Calculated properties

When orthorhombic AlB7N8 in Amm2, No. 38 is calculated with GFN1-xTB (tight binding) (remark: doubtful: it relaxed to a cell whose proportions differ from the given one's by over 8%), the computed band-gap energy is 1.33 eV.
When an ultrathin sheet of InAgI2 is calculated with DFT-PBE, the CBM depth below vacuum is 3.44 eV.
We ran DFT-PBEsol on an ultrathin sheet of RuIrCl6 (+1% uniaxial strain along a shortest lattice vector) and found that its density of electronic states g(E) within roughly 0.2 eV on either side of the Fermi level is 0.872 states/eV per atom, its spin polarization near E_F is -92.15 %, its highest spin magnetic moment among all atomic sites is 0.639 Bohr magnetons, its ΔE vs. the undeformed cell is 0.096 meV/atom and its uniaxial stress (tension positive) is 0.260 N/m.
When HfTiC2 in Pmmn is calculated with PBEsol+D3(BJ), the E_form is -0.95 eV per atom.
We ran DFT (LDA) on trigonal ordered Hf0.5Ti0.5S2 in P-3m1, No. 164 (+2% biaxial strain in the (0001) plane) and found that its average volume per atom is 19.7 Å3/atom.
When an ultrathin sheet of VSSe (on the lattice of MoSSe) is calculated with DFT-PBEsol, the computed band-gap energy is 0.00 eV.
We ran PET-OMat-S (machine-learned potential) on PtRuGeSi in P4mm and found that its average volume per atom is 14.8 Å3/atom.
We ran SevenNet-0 (machine-learned potential) on In4PAsSb2 in R3m and found that its minimum optical phonon frequency ω_min at the Γ point (imaginary modes negative) is 25.40 1/cm.
When monoclinic Al3Y2B3N8 in Pm, No. 6 is calculated with r2SCANh, the computed band-gap energy is 2.48 eV.
When BaCaMg4As4 in P2/m is calculated with PET-OMAD-S (machine-learned potential), the E_form is -0.93 eV per atom.
When Ga5InP6 in P3m1 (on the lattice of Ga5InAs6) is calculated with r2SCAN0, the computed band-gap energy is 2.24 eV.
When orthorhombic TiWSiGe in Pmm2, No. 25 is calculated with DFT (LDA) (remark: doubtful: it includes the strain energy of another functional's geometry), the E_form is -0.27 eV per atom.
We ran DFT (LDA) on rhombohedral ordered Ga0.4Al0.6P in R3m, No. 160 and found that its directionally averaged hole effective mass (harmonic mean) is 0.289 mₑ.
When monoclinic NiPd3Ge2Si2 in Pm, No. 6 is calculated with DFT-PBE, the a-axis lattice constant is 5.597 angstrom, the unit-cell parameter b is 3.514 angstrom, the lattice parameter c is 6.169 angstrom, the ρ_calc is 7.929 g/cm^3, the average distance from each atom to its closest neighbor is 2.427 angstrom and the cell angle beta (conventional cell) is 90.01 deg.
When trigonal PbSiCSn in P3m1, No. 156 is calculated with PET-MAD-S 1.6 (machine-learned potential), the E_form is 0.57 eV per atom.
When trigonal platinum dibismuthide in P31m, No. 157 is calculated with DFT-PBE, the a-axis lattice constant is 6.677 angstrom, the lattice parameter c is 6.315 angstrom, the ρ_calc is 12.53 g/cm^3, the average distance from each atom to its closest neighbor is 2.823 angstrom, the minimum first-shell coordination distance d_min of Pt is 2.778 angstrom and the largest Pt–ligand distance in the first coordination shell is 3.014 angstrom. As measured, it has a = 6.571, c = 6.171 Å (trigonal layered, noncentrosymmetric P31m, single crystal, single-crystal X-ray diffraction). As measured, PtBi2 (pyrite, Pa-3) has a density of 13.526 g/cm³ (298 K).
We ran DFT-PBE on a sheet of SrHfS6 (remark: doubtful) and found that its work function is 5.32 eV.
When rhombohedral ordered Zn3Sb1.5As0.5 in R-3m, No. 166 is calculated with DFT-r2SCAN (remark: doubtful), the density of electronic states g(E) within roughly 0.2 eV on either side of the Fermi level is 0.268 states/eV per atom.
When cubic perovskite cesium cadmium fluoride (+1.2% shear strain between [001] and [110]) is calculated with SevenNet-0 (machine-learned potential), the ΔE vs. the undeformed cell is 0.172 meV/atom and the shear stress component is 0.241 GPa.
When monoclinic niobium dioxide in C2/m, No. 12 is calculated with DFT-r2SCAN, the density of electronic states g(E) within roughly 0.4 eV on either side of the Fermi level is 0.256 states/eV per atom.
When monoclinic ordered Sn0.125Si0.875 in P21/m, No. 11 (+1.6% uniaxial strain along [001]) is calculated with DFT (LDA), the average volume per atom is 21.3 Å3/atom.
When PTaO4 in Cmmm (+2% uniaxial strain along [010]) is calculated with PET-OMAD-S (machine-learned potential), the minimum optical phonon frequency ω_min at the Γ point (imaginary modes negative) is 147.6 1/cm.
We ran DFT (LDA) on tetragonal Pt3Fe in P4/mmm, No. 123 (+1.6% uniaxial strain along [001]) and found that its total magnetic moment per atom is 0.00 μB/atom. When unstrained Fe0.25Pt0.75 (alloy, Fm-3m) is measured, the saturation moment per atom is 0.94 μB (4.2 K, magnetization).
We ran MACE-MPA-0 (machine-learned potential) on tetragonal lutetium nickel borocarbide in I4/mmm, No. 139 (at 2 GPa) and found that its average volume per atom is 10.4 Å3/atom.